rhombohedral Mn [R-3m, no. 166], (0001)-plane biaxial strain: +1%; LDA; atomic volume: 10.2 Å³/atom; vs expt.: unstrained Mn (I-43m): volume = 12.21 Å³/atom (298 K, diffraction)